Relaxed structures from a DFT study of Cd on B's site in BN (F-43m)

They can include metastable forms and reference structures, such as a clean host or a free molecule. Learned potentials proposed many of the starting structures, and made any amorphous part.

A periodic cell (B63CdN64, charge -1), relaxed in r2SCAN with forces of up to 0.17 eV/Å left:
128
Lattice="-7.2194 0 7.2194 0 7.2194 7.2194 -7.2194 7.2194 0" pbc="T T T"
N -2.706 2.705 2.705
N -4.513 4.512 2.705
N -6.321 6.319 2.711
N -8.119 8.118 2.711
B -3.61 3.608 3.61
B -5.417 5.417 3.609
B -7.22 7.219 3.608
B -9.021 9.021 3.61
N -4.513 2.705 4.512
N -6.316 4.513 4.512
N -2.707 4.513 4.511
N -8.123 6.316 4.513
N -4.513 6.315 4.513
N -9.926 8.122 4.513
N -6.316 8.122 4.513
N -8.123 9.925 4.512
B -5.417 3.61 5.418
B -7.22 5.413 5.414
B -3.608 5.418 5.419
B -9.025 7.218 5.415
B -5.413 7.219 5.414
B -10.83 9.021 5.419
B -7.219 9.025 5.414
B -9.021 10.83 5.418
N -6.32 2.712 6.319
N -8.123 4.513 6.315
N -4.513 4.513 6.315
N -9.925 6.315 6.315
N -6.317 6.317 6.316
N -2.71 6.32 6.321
N -11.728 8.118 6.32
N -8.121 8.121 6.316
N -4.514 8.123 6.315
N -9.925 9.925 6.315
N -6.316 9.924 6.316
N -8.118 11.726 6.32
B -7.219 3.607 7.22
B -9.025 5.413 7.219
B -5.414 5.413 7.221
B -10.831 7.22 7.221
B -7.219 7.219 7.22
B -3.608 7.219 7.221
B -9.025 9.024 7.22
B -5.413 9.025 7.22
B -10.829 10.828 7.224
B -7.22 10.83 7.221
B -12.595 9.064 7.259
B -9.064 12.592 7.26
N -8.119 2.712 8.118
N -9.926 4.513 8.122
N -6.316 4.513 8.122
N -11.728 6.32 8.117
N -8.121 6.317 8.12
N -4.514 6.315 8.122
N -9.924 8.122 8.123
N -6.317 8.12 8.121
N -2.71 8.117 8.117
N -8.123 9.924 8.122
N -4.512 9.925 8.122
N -11.695 9.963 8.121
N -9.964 11.694 8.123
N -6.321 11.726 8.118
N -13.326 8.333 8.334
N -8.331 13.324 8.335
B -9.022 3.609 9.022
B -10.83 5.418 9.022
B -7.219 5.413 9.026
B -9.025 7.219 9.026
B -5.413 7.218 9.026
B -10.821 9.03 9.032
B -7.219 9.024 9.026
B -3.609 9.02 9.021
B -12.627 10.836 9.032
B -9.03 10.82 9.032
B -5.417 10.829 9.022
B -10.837 12.627 9.032
B -12.596 7.257 9.064
B -14.4 9.061 9.063
B -7.258 12.594 9.064
B -9.062 14.399 9.064
N -8.123 4.513 9.925
N -9.925 6.315 9.925
N -6.316 6.315 9.924
N -8.123 8.123 9.924
N -4.513 8.122 9.925
N -9.927 9.926 9.927
N -6.316 9.925 9.925
N -11.73 11.73 9.927
N -11.695 8.123 9.963
N -13.536 9.963 9.962
N -8.123 11.693 9.964
N -9.963 13.535 9.963
B -9.021 5.417 10.83
B -10.83 7.223 10.829
B -7.22 7.219 10.831
B -12.628 9.03 10.838
B -9.03 9.031 10.822
B -5.417 9.021 10.83
B -14.434 10.828 10.83
B -10.829 10.828 10.83
B -7.224 10.829 10.83
B -12.627 12.627 10.821
B -9.03 12.627 10.838
B -10.829 14.433 10.83
N -8.118 6.32 11.726
N -9.964 8.122 11.693
N -6.32 8.118 11.726
N -11.731 9.926 11.73
N -8.122 9.963 11.694
N -13.535 11.694 11.693
N -9.928 11.731 11.73
N -11.695 13.535 11.694
B -9.064 7.259 12.594
B -10.837 9.031 12.629
B -7.258 9.063 12.595
B -12.627 10.82 12.629
B -9.031 10.837 12.628
B -14.399 12.593 12.595
B -10.821 12.626 12.628
B -12.594 14.399 12.595
N -8.336 8.336 13.323
N -13.322 13.321 13.324
N -9.963 9.963 13.535
N -11.694 11.693 13.535
Cd -7.219 7.219 14.432
B -9.062 9.062 14.4
B -10.829 10.828 14.434
B -12.596 12.593 14.401

A periodic cell (B63CdN64, charge +1, atomic moments summing to 1.6 μB), relaxed in r2SCAN with forces of up to 0.17 eV/Å left:
128
Lattice="-7.2194 0 7.2194 0 7.2194 7.2194 -7.2194 7.2194 0" pbc="T T T"
B -3.609 3.609 0.002
B -3.614 1.807 1.808
B -5.411 3.603 1.809
B -1.809 3.615 1.809
B -3.605 5.411 1.808
N -2.707 2.706 2.707
N -4.512 4.512 2.706
N -6.32 6.32 2.705
N -8.118 8.118 2.705
B -3.611 0.006 3.61
B -5.415 1.804 3.61
B -1.808 1.808 3.614
B -7.215 3.608 3.61
B -3.61 3.609 3.611
B -0.005 3.61 3.61
B -9.029 5.408 3.627
B -5.411 5.41 3.614
B -1.804 5.414 3.611
B -7.219 7.219 3.617
B -3.608 7.212 3.611
B -5.41 9.03 3.627
N -4.513 2.705 4.512
N -6.315 4.512 4.51
N -2.707 4.512 4.512
N -8.123 6.316 4.512
N -4.512 6.314 4.511
N -9.927 8.123 4.51
N -6.316 8.121 4.511
N -8.123 9.926 4.51
B -3.607 1.805 5.412
B -9.031 3.625 5.41
B -5.412 3.614 5.411
B -1.806 3.605 5.411
B -10.815 5.407 5.412
B -7.218 5.415 5.416
B -3.611 5.413 5.411
B -9.024 7.221 5.417
B -5.415 7.217 5.417
B -7.221 9.023 5.416
B -3.625 9.031 5.412
B -5.407 10.813 5.41
N -6.32 2.71 6.317
N -8.122 4.514 6.315
N -4.511 4.512 6.313
N -9.925 6.316 6.315
N -6.316 6.316 6.316
N -2.707 6.321 6.319
N -11.732 8.116 6.319
N -8.121 8.121 6.316
N -4.514 8.122 6.316
N -9.927 9.926 6.313
N -6.317 9.924 6.315
N -8.117 11.728 6.318
B -7.22 3.617 7.22
B -3.61 3.609 7.206
B -9.023 5.415 7.223
B -5.415 5.415 7.219
B -10.822 7.218 7.221
B -7.219 7.218 7.221
B -3.617 7.22 7.22
Cd 0 7.216 7.216
B -9.023 9.022 7.218
B -5.416 9.023 7.223
B -12.586 9.073 7.224
B -7.218 10.821 7.221
B -9.071 12.583 7.223
N -8.121 2.713 8.118
N -9.927 4.513 8.124
N -6.316 4.514 8.121
N -11.729 6.318 8.117
N -8.121 6.317 8.121
N -4.514 6.316 8.122
N -9.924 8.121 8.121
N -6.317 8.121 8.121
N -2.709 8.119 8.117
N -8.122 9.923 8.121
N -4.512 9.925 8.123
N -11.7 9.959 8.132
N -9.958 11.698 8.132
N -6.318 11.726 8.118
N -13.318 8.341 8.344
N -8.338 13.315 8.343
B -5.411 3.629 9.031
B -7.222 5.416 9.025
B -3.628 5.41 9.03
B -9.022 7.216 9.026
B -5.417 7.221 9.025
B -10.81 9.027 9.03
B -7.217 9.022 9.026
B -9.028 10.809 9.031
B -12.581 7.227 9.073
B -14.429 9.078 9.072
B -7.229 12.578 9.073
B -9.075 14.43 9.071
N -8.124 4.513 9.927
N -9.926 6.314 9.927
N -6.317 6.316 9.925
N -8.122 8.121 9.925
N -4.512 8.123 9.926
N -9.927 9.926 9.926
N -6.315 9.925 9.927
N -11.731 11.732 9.926
N -11.698 8.132 9.958
N -13.528 9.959 9.956
N -8.13 11.698 9.957
N -9.959 13.526 9.957
B -5.411 5.409 10.816
B -7.219 7.219 10.827
B -9.028 9.029 10.816
B -10.829 10.829 10.829
N -8.117 6.321 11.734
N -9.962 8.131 11.695
N -6.322 8.117 11.734
N -11.73 9.926 11.729
N -8.129 9.963 11.696
N -13.53 11.694 11.695
N -9.928 11.732 11.729
N -11.696 13.527 11.696
B -9.072 7.246 12.587
B -7.249 9.073 12.587
B -14.409 12.584 12.587
B -12.588 14.41 12.588
N -8.341 8.344 13.335
N -13.319 13.314 13.337
N -9.965 9.966 13.53
N -11.692 11.69 13.531
B -9.079 9.08 14.41
B -12.579 12.576 14.41

A periodic cell (B63CdN64, charge +3, atomic moments summing to 1.6 μB), relaxed in r2SCAN with forces of up to 0.31 eV/Å left:
128
Lattice="-7.2194 0 7.2194 0 7.2194 7.2194 -7.2194 7.2194 0" pbc="T T T"
B -3.609 3.609 0.005
Cd -7.22 7.216 0.003
B -3.615 1.81 1.807
B -5.41 3.605 1.807
B -1.81 3.613 1.807
B -3.604 5.408 1.807
N -2.707 2.706 2.708
N -4.513 4.512 2.707
N -6.321 6.321 2.706
N -8.117 8.116 2.706
B -3.612 0.015 3.611
B -5.408 1.811 3.601
B -1.809 1.809 3.613
B -7.205 3.607 3.612
B -3.61 3.609 3.607
B -0.014 3.611 3.611
B -9.03 5.408 3.627
B -5.41 5.409 3.613
B -1.811 5.407 3.601
B -7.219 7.219 3.617
B -3.607 7.202 3.612
B -5.409 9.03 3.627
N -4.512 2.707 4.513
N -6.315 4.511 4.512
N -2.708 4.511 4.512
N -8.123 6.315 4.514
N -4.512 6.314 4.512
N -9.927 8.123 4.512
N -6.316 8.122 4.513
N -8.124 9.927 4.512
B -5.36 0.003 5.357
B -3.602 1.811 5.407
B -7.218 1.858 5.358
B -9.03 3.627 5.412
B -5.409 3.616 5.407
B -1.81 3.602 5.406
B -10.811 5.408 5.412
B -7.217 5.416 5.415
B -3.616 5.407 5.406
B -0.002 5.36 5.358
B -9.022 7.221 5.414
B -5.416 7.217 5.414
B -1.86 7.214 5.357
B -7.222 9.021 5.415
B -3.628 9.03 5.412
B -5.409 10.811 5.412
N -6.317 2.708 6.32
N -8.121 4.512 6.318
N -4.511 4.51 6.316
N -9.926 6.317 6.318
N -6.316 6.316 6.318
N -2.71 6.316 6.32
N -11.73 8.121 6.32
N -8.122 8.121 6.319
N -4.513 8.121 6.318
N -9.928 9.928 6.316
N -6.317 9.925 6.318
N -8.121 11.729 6.32
B -5.362 1.857 7.214
B -7.218 3.621 7.219
B -3.609 3.609 7.193
B -9.022 5.416 7.22
B -5.416 5.416 7.217
B -1.857 5.362 7.213
B -10.817 7.22 7.218
B -7.219 7.218 7.217
B -3.621 7.218 7.218
B -9.022 9.022 7.217
B -5.417 9.021 7.22
B -7.22 10.816 7.219
N -8.115 2.706 8.119
N -9.926 4.511 8.125
N -6.315 4.513 8.124
N -11.732 6.323 8.119
N -8.122 6.316 8.124
N -4.513 6.315 8.124
N -9.925 8.123 8.124
N -6.317 8.121 8.124
N -2.707 8.115 8.119
N -8.123 9.925 8.124
N -4.513 9.926 8.125
N -11.698 9.96 8.143
N -9.96 11.698 8.143
N -6.324 11.732 8.119
N -13.313 8.344 8.339
N -8.343 13.314 8.338
B -5.412 3.63 9.03
B -7.222 5.416 9.021
B -3.631 5.411 9.03
B -9.022 7.216 9.021
B -5.416 7.221 9.021
B -10.808 9.026 9.029
B -7.217 9.021 9.021
B -9.027 10.808 9.03
B -12.575 7.227 9.077
B -14.428 9.081 9.076
B -7.23 12.576 9.076
B -9.082 14.43 9.076
N -8.123 4.51 9.927
N -9.927 6.314 9.927
N -6.316 6.316 9.928
N -8.122 8.122 9.928
N -4.511 8.124 9.927
N -9.927 9.927 9.931
N -6.315 9.928 9.928
N -11.731 11.73 9.932
N -11.692 8.136 9.967
N -13.524 9.965 9.966
N -8.134 11.693 9.966
N -9.965 13.522 9.966
B -5.411 5.41 10.81
B -7.219 7.219 10.815
B -9.028 9.027 10.809
B -10.829 10.829 10.829
N -8.119 6.318 11.729
N -9.955 8.136 11.705
N -6.319 8.119 11.73
N -11.73 9.928 11.735
N -8.135 9.953 11.706
N -13.523 11.704 11.706
N -9.928 11.729 11.736
N -11.703 13.522 11.705
N -8.345 8.342 13.309
N -13.315 13.315 13.31
N -9.957 9.957 13.531
N -11.7 11.7 13.532
B -9.079 9.079 14.429
B -12.579 12.578 14.429

A periodic cell (B63CdN64, atomic moments summing to 0.8 μB), relaxed in r2SCAN with forces of up to 0.25 eV/Å left:
128
Lattice="-7.2194 0 7.2194 0 7.2194 7.2194 -7.2194 7.2194 0" pbc="T T T"
B -3.611 1.805 1.805
B -3.608 5.413 1.805
N -2.707 2.707 2.707
N -4.512 4.511 2.707
N -6.318 6.318 2.715
N -8.12 8.12 2.715
B -3.61 0 3.61
B -7.22 3.609 3.61
B -3.61 3.609 3.612
B 0.001 3.609 3.609
B -9.031 5.406 3.624
B -5.412 5.411 3.617
B -7.219 7.219 3.618
B -3.609 7.219 3.61
B -9.027 9.027 3.616
B -5.407 9.032 3.625
N -4.514 2.705 4.513
N -6.315 4.511 4.513
N -2.705 4.512 4.513
N -8.124 6.314 4.514
N -4.511 6.315 4.513
N -9.928 8.123 4.513
N -6.315 8.123 4.514
N -8.123 9.926 4.513
B -3.611 1.803 5.415
B -5.415 3.609 5.416
B -7.218 5.413 5.417
B -3.609 5.414 5.414
B -9.026 7.22 5.417
B -5.413 7.219 5.417
B -7.22 9.024 5.417
B -9.023 10.827 5.415
N -6.322 2.708 6.318
N -8.124 4.513 6.314
N -4.511 4.511 6.316
N -9.927 6.315 6.314
N -6.316 6.316 6.317
N -2.705 6.321 6.318
N -11.734 8.115 6.318
N -8.122 8.121 6.317
N -4.512 8.123 6.315
N -9.928 9.926 6.316
N -6.315 9.926 6.314
N -8.117 11.729 6.317
B -7.22 3.612 7.22
B -3.61 3.609 7.214
B -9.025 5.414 7.221
B -5.414 5.415 7.221
B -10.829 7.217 7.22
B -7.219 7.219 7.221
B -3.609 7.22 7.22
B -9.025 9.023 7.221
B -5.414 9.024 7.22
B -12.6 9.062 7.233
B -7.218 10.826 7.22
B -9.057 12.596 7.232
N -8.119 2.711 8.117
N -9.926 4.513 8.122
N -6.315 4.513 8.122
N -11.73 6.319 8.118
N -8.122 6.317 8.12
N -4.511 6.315 8.122
N -9.927 8.122 8.122
N -6.317 8.121 8.12
N -2.708 8.118 8.117
N -8.123 9.925 8.122
N -4.512 9.925 8.122
N -11.703 9.955 8.131
N -9.954 11.702 8.13
N -6.319 11.726 8.118
N -13.331 8.335 8.354
N -8.326 13.323 8.354
B -9.024 3.612 9.024
B -5.411 3.624 9.034
B -7.22 5.415 9.025
B -3.623 5.41 9.033
B -9.024 7.218 9.025
B -5.415 7.22 9.025
B -10.815 9.027 9.034
B -7.218 9.023 9.025
B -9.027 10.814 9.034
B -5.414 10.825 9.024
B -12.588 7.237 9.074
B -14.42 9.074 9.074
B -7.237 12.583 9.074
B -9.07 14.421 9.074
N -8.124 4.512 9.924
N -9.927 6.315 9.924
N -6.315 6.315 9.923
N -8.123 8.123 9.923
N -4.512 8.123 9.924
N -9.927 9.927 9.925
N -6.314 9.925 9.925
N -11.731 11.732 9.926
N -11.698 8.125 9.96
N -13.534 9.961 9.96
N -8.123 11.696 9.96
N -9.96 13.532 9.959
B -9.022 5.416 10.828
B -7.219 7.219 10.828
B -9.03 9.03 10.819
B -5.417 9.021 10.828
B -10.829 10.829 10.83
B -12.629 12.627 10.82
N -8.119 6.319 11.725
N -9.963 8.123 11.691
N -6.32 8.118 11.725
N -11.731 9.927 11.73
N -8.122 9.965 11.69
N -13.537 11.692 11.69
N -9.927 11.731 11.73
N -11.694 13.534 11.691
B -9.064 7.26 12.585
B -10.837 9.031 12.628
B -7.262 9.067 12.585
B -12.626 10.82 12.627
B -9.032 10.837 12.627
B -14.397 12.59 12.585
B -10.822 12.625 12.628
B -12.595 14.396 12.585
N -8.333 8.34 13.323
N -13.327 13.318 13.325
N -9.964 9.964 13.534
N -11.694 11.692 13.535
Cd -7.219 7.216 14.434
B -9.066 9.069 14.397
B -10.829 10.828 14.435
B -12.592 12.588 14.397

A periodic cell (B63CdN64, charge +2, atomic moments summing to 2.5 μB), relaxed in r2SCAN with forces of up to 0.35 eV/Å left:
128
Lattice="-7.2194 0 7.2194 0 7.2194 7.2194 -7.2194 7.2194 0" pbc="T T T"
B -3.609 3.609 0.006
Cd -7.218 7.22 0.008
B -3.617 1.81 1.81
B -5.408 3.603 1.809
B -1.811 3.615 1.809
B -3.602 5.408 1.809
N -2.707 2.706 2.705
N -4.512 4.513 2.705
N -6.319 6.32 2.707
N -8.119 8.118 2.707
B -3.612 0.013 3.614
B -5.409 1.81 3.603
B -1.811 1.81 3.616
B -7.207 3.609 3.611
B -3.61 3.609 3.608
B -0.012 3.609 3.611
B -9.029 5.41 3.631
B -5.408 5.408 3.616
B -1.81 5.408 3.603
B -7.219 7.219 3.62
B -3.607 7.205 3.614
B -5.41 9.028 3.63
N -4.512 2.707 4.51
N -6.315 4.511 4.511
N -2.707 4.511 4.51
N -8.122 6.316 4.512
N -4.511 6.314 4.511
N -9.928 8.123 4.511
N -6.316 8.121 4.512
N -8.123 9.926 4.511
B -5.36 0 5.359
B -3.604 1.81 5.41
B -9.031 3.629 5.413
B -5.41 3.614 5.409
B -1.809 3.604 5.409
B -10.809 5.408 5.413
B -7.217 5.416 5.417
B -3.615 5.408 5.409
B -9.022 7.221 5.417
B -5.417 7.217 5.417
B -1.859 7.218 5.36
B -7.221 9.021 5.417
B -3.63 9.029 5.413
B -5.408 10.809 5.413
N -6.321 2.708 6.319
N -8.122 4.513 6.315
N -4.513 4.511 6.313
N -9.925 6.317 6.316
N -6.317 6.316 6.315
N -2.71 6.319 6.321
N -11.729 8.118 6.32
N -8.121 8.121 6.315
N -4.514 8.121 6.316
N -9.926 9.926 6.313
N -6.317 9.925 6.315
N -8.117 11.73 6.319
B -7.221 3.621 7.221
B -3.61 3.609 7.203
B -9.023 5.415 7.223
B -5.418 5.416 7.217
B -10.817 7.219 7.222
B -7.219 7.218 7.22
B -3.622 7.219 7.221
B -9.021 9.021 7.217
B -5.416 9.023 7.223
B -12.579 9.079 7.223
B -7.218 10.817 7.222
B -9.079 12.577 7.223
N -8.118 2.706 8.117
N -9.927 4.51 8.121
N -6.316 4.513 8.122
N -11.731 6.321 8.118
N -8.121 6.316 8.12
N -4.515 6.315 8.122
N -9.923 8.122 8.122
N -6.317 8.121 8.12
N -2.708 8.117 8.118
N -8.122 9.924 8.122
N -4.511 9.927 8.121
N -11.697 9.96 8.134
N -9.961 11.697 8.134
N -6.32 11.732 8.117
N -13.313 8.344 8.34
N -8.346 13.312 8.341
B -5.412 3.628 9.031
B -7.223 5.415 9.023
B -3.63 5.411 9.031
B -9.022 7.215 9.023
B -5.417 7.223 9.023
B -10.809 9.026 9.03
B -7.215 9.022 9.023
B -9.026 10.809 9.031
B -12.576 7.226 9.081
B -14.43 9.079 9.08
B -7.228 12.577 9.081
B -9.081 14.431 9.081
N -8.124 4.51 9.926
N -9.926 6.314 9.926
N -6.316 6.315 9.923
N -8.122 8.122 9.924
N -4.512 8.123 9.926
N -9.927 9.927 9.926
N -6.315 9.928 9.926
N -11.732 11.73 9.926
N -11.695 8.132 9.962
N -13.527 9.96 9.961
N -8.132 11.697 9.961
N -9.963 13.525 9.962
B -5.41 5.41 10.81
B -7.219 7.219 10.816
B -9.028 9.028 10.809
B -10.829 10.828 10.829
N -8.118 6.319 11.729
N -9.956 8.135 11.702
N -6.321 8.118 11.729
N -11.729 9.927 11.73
N -8.136 9.957 11.701
N -13.522 11.7 11.701
N -9.929 11.73 11.73
N -11.702 13.522 11.702
B -7.222 9.079 12.578
B -14.436 12.578 12.578
N -8.345 8.344 13.309
N -13.313 13.313 13.31
N -9.958 9.957 13.527
N -11.7 11.699 13.527
B -9.082 9.081 14.431
B -12.575 12.576 14.431

A periodic cell (B139CdN140, charge -1), relaxed in r2SCAN with forces of up to 0.13 eV/Å left:
280
Lattice="0 -10.829 -7.2194 10.829 7.2194 0 7.2194 0 10.829" pbc="T T T"
N 2.765 -8.068 -6.31
N 1.125 -9.704 -6.094
N 9.704 -4.734 -6.096
B 3.629 -9.013 -5.398
B 1.822 -7.2 -5.403
B 5.416 -7.221 -5.408
B 7.202 -5.428 -5.4
B 8.977 -3.654 -5.368
B 10.874 -1.756 -5.368
N 2.761 -9.92 -4.454
N 0.909 -8.064 -4.458
N 4.524 -8.118 -4.499
N 2.72 -6.305 -4.508
N 6.309 -6.325 -4.5
N 4.52 -4.511 -4.515
N 8.068 -4.519 -4.457
N 6.319 -2.706 -4.515
N 9.929 -2.709 -4.506
B 1.816 -9.008 -3.59
B 3.614 -7.215 -3.605
B 7.216 -7.226 -3.599
B 1.811 -5.413 -3.611
B 5.413 -5.415 -3.605
B 9.009 -5.429 -3.587
B 3.62 -3.613 -3.616
B 7.201 -3.613 -3.591
B 10.825 -3.609 -3.611
B 9.027 -1.806 -3.612
B 10.833 0.025 -3.589
N 2.711 -8.109 -2.696
N 6.318 -8.124 -2.699
N 4.514 -6.316 -2.706
N 8.115 -6.326 -2.692
N 2.719 -4.52 -2.715
N 6.306 -4.511 -2.696
N 9.921 -4.516 -2.701
N 4.528 -2.714 -2.716
N 8.118 -2.705 -2.702
N 11.728 -2.701 -2.707
N 6.321 -0.904 -2.711
N 9.924 -0.896 -2.703
N 8.121 0.9 -2.709
N 11.732 0.921 -2.693
B 3.608 -9.018 -1.803
B 5.414 -7.215 -1.806
B 3.615 -5.416 -1.805
B 7.215 -5.411 -1.803
B 10.826 -5.417 -1.802
B 1.82 -3.627 -1.818
B 5.416 -3.614 -1.801
B 9.022 -3.609 -1.804
B 12.626 -3.607 -1.811
B 3.632 -1.82 -1.819
B 7.221 -1.804 -1.804
B 10.825 -1.8 -1.807
B 5.417 -0.003 -1.807
B 9.022 0.001 -1.804
B 12.633 0.011 -1.8
B 7.22 1.802 -1.805
B 10.828 1.814 -1.8
N 1.123 -1.125 -1.123
N 4.505 -8.11 -0.91
N 8.123 -8.124 -0.9
N 2.705 -6.309 -0.901
N 6.319 -6.305 -0.913
N 9.925 -6.32 -0.899
N 4.524 -4.523 -0.901
N 8.122 -4.51 -0.9
N 11.728 -4.512 -0.903
N 2.762 -2.761 -0.909
N 6.319 -2.707 -0.901
N 9.925 -2.705 -0.902
N 13.518 -2.703 -0.918
N 4.518 -0.908 -0.906
N 8.12 -0.901 -0.899
N 11.725 -0.895 -0.904
N 6.316 0.898 -0.902
N 9.922 0.905 -0.9
N 8.116 2.701 -0.902
N 11.733 2.71 -0.902
N 9.928 4.505 -0.899
B 5.401 -9.009 -0.017
B 3.603 -7.209 -0.003
B 7.216 -7.2 -0.018
B 5.418 -5.413 -0.004
B 9.025 -5.414 0.001
B 12.631 -5.415 0
B 3.629 -3.628 -0.003
B 7.22 -3.609 0.001
B 10.828 -3.608 -0.002
B 14.415 -3.604 -0.023
B 1.851 -1.852 -0.044
B 5.415 -1.807 0.001
B 9.023 -1.804 0
B 12.624 -1.799 -0.008
Cd 0 0 -0.001
B 3.608 -0.004 0.001
B 7.217 -0.002 0.002
B 10.823 0.005 -0.001
B 5.408 1.796 0.003
B 9.019 1.805 0.003
B 12.63 1.812 0.001
B 7.196 3.586 0.006
B 10.826 3.613 0.003
B 8.975 5.367 0.045
N 6.31 -8.067 0.849
N 15.284 -2.699 0.846
N 4.503 -6.301 0.896
N 8.124 -6.312 0.899
N 11.73 -6.319 0.901
N 2.705 -4.51 0.904
N 6.319 -4.51 0.902
N 9.928 -4.509 0.901
N 13.53 -4.512 0.897
N 4.517 -2.711 0.905
N 8.122 -2.707 0.903
N 11.728 -2.704 0.898
N 2.713 -0.9 0.901
N 6.317 -0.904 0.905
N 9.924 -0.901 0.903
N 13.519 -0.89 0.892
N 4.513 0.899 0.909
N 8.118 0.899 0.906
N 11.723 0.908 0.901
N 6.301 2.689 0.907
N 9.918 2.704 0.909
N 8.065 4.455 0.911
N 11.725 4.508 0.901
B 7.175 -8.978 1.758
B 5.4 -7.197 1.79
B 9.023 -7.222 1.807
B 7.22 -5.414 1.803
B 10.83 -5.414 1.802
B 5.415 -3.608 1.806
B 9.026 -3.61 1.804
B 12.634 -3.607 1.8
B 16.196 -3.565 1.756
B 3.607 -1.802 1.804
B 7.22 -1.806 1.806
B 10.828 -1.803 1.802
B 14.417 -1.787 1.787
B 5.413 -0.004 1.81
B 9.022 -0.001 1.807
B 12.624 0.01 1.801
B 7.211 1.795 1.811
B 10.822 1.807 1.808
B 14.429 1.814 1.803
B 9.006 3.588 1.822
B 12.625 3.615 1.803
B 1.851 0.045 1.854
B 10.781 5.368 1.854
N 6.096 -9.706 2.485
N 8.12 -8.116 2.709
N 6.313 -6.311 2.702
N 9.934 -6.313 2.704
N 4.509 -4.509 2.706
N 8.124 -4.512 2.705
N 11.735 -4.51 2.703
N 15.334 -4.509 2.708
N 6.32 -2.709 2.708
N 9.928 -2.707 2.705
N 13.533 -2.701 2.698
N 4.516 -0.906 2.714
N 8.122 -0.905 2.709
N 11.729 -0.899 2.704
N 15.286 -0.845 2.697
N 6.315 0.896 2.715
N 9.923 0.9 2.71
N 13.518 0.92 2.705
N 8.111 2.69 2.72
N 11.723 2.708 2.712
N 13.532 4.514 2.707
N 11.726 6.32 2.716
N 9.916 4.457 2.765
B 7.22 -7.221 3.606
B 10.854 -7.199 3.614
B 5.412 -5.412 3.606
B 9.029 -5.417 3.606
B 12.643 -5.409 3.609
B 7.221 -3.612 3.608
B 10.834 -3.611 3.604
B 14.442 -3.607 3.606
B 5.416 -1.807 3.611
B 9.026 -1.807 3.609
B 12.637 -1.802 3.603
B 16.197 -1.756 3.561
B 3.63 0.004 3.634
B 7.219 -0.006 3.615
B 10.829 0 3.609
B 14.418 0.025 3.6
B 5.42 1.803 3.621
B 9.02 1.794 3.62
B 12.625 1.813 3.608
B 10.82 3.589 3.635
B 14.434 3.612 3.608
B 12.628 5.418 3.61
B 9.073 -8.978 3.655
N 8.128 -6.317 4.509
N 11.75 -6.303 4.513
N 6.317 -4.513 4.508
N 9.934 -4.514 4.506
N 13.539 -4.512 4.513
N 4.51 -2.709 4.51
N 8.126 -2.712 4.509
N 11.737 -2.708 4.504
N 15.337 -2.709 4.505
N 6.319 -0.907 4.515
N 9.93 -0.906 4.51
N 13.537 -0.898 4.504
N 17.149 -0.894 4.507
N 4.526 0.903 4.531
N 8.121 0.894 4.518
N 11.731 0.902 4.512
N 15.337 0.91 4.51
N 9.925 2.688 4.53
N 13.533 2.71 4.513
N 11.73 4.508 4.52
N 13.537 6.316 4.517
B 7.222 -5.421 5.406
B 10.84 -5.41 5.413
B 5.414 -3.61 5.412
B 9.031 -3.618 5.405
B 12.641 -3.609 5.411
B 7.222 -1.81 5.415
B 10.839 -1.809 5.404
B 14.444 -1.807 5.406
B 5.42 -0.001 5.424
B 9.027 -0.007 5.417
B 12.642 -0.001 5.405
B 16.247 0 5.409
B 7.221 1.801 5.421
B 10.828 1.796 5.423
B 14.44 1.808 5.413
B 9.023 3.6 5.424
B 12.633 3.61 5.418
B 14.438 5.413 5.415
N 8.126 -4.528 6.299
N 6.317 -2.713 6.311
N 9.939 -2.718 6.3
N 8.128 -0.912 6.314
N 11.749 -0.904 6.298
N 15.343 -0.903 6.313
N 6.318 0.904 6.32
N 9.932 0.894 6.317
N 13.539 0.903 6.314
N 17.145 0.907 6.318
N 11.732 2.704 6.32
N 15.341 2.71 6.317
N 13.536 4.512 6.32
N 15.337 6.315 6.314
B 7.225 -3.633 7.196
B 9.042 -1.823 7.198
B 12.643 -1.807 7.21
B 7.222 -0.004 7.223
B 10.854 -0.01 7.198
B 14.442 -0.002 7.215
B 9.023 1.796 7.225
B 12.638 1.804 7.22
B 16.242 1.805 7.218
B 10.828 3.605 7.222
B 14.441 3.611 7.221
B 16.247 5.416 7.221
N 8.13 -2.764 8.065
N 6.32 -0.901 8.115
N 9.984 -0.913 8.066
N 8.12 0.895 8.117
N 11.74 0.9 8.118
N 9.927 2.703 8.124
N 13.539 2.707 8.121
N 17.144 2.704 8.118
N 15.343 4.513 8.123
B 7.265 -1.854 8.977
B 9.073 -0.048 8.978
B 10.829 1.799 9.028
B 12.635 3.608 9.023
B 16.245 3.611 9.028
B 14.44 5.418 9.026
N 9.935 0.897 9.93
N 11.737 2.708 9.925
N 13.533 4.508 9.925
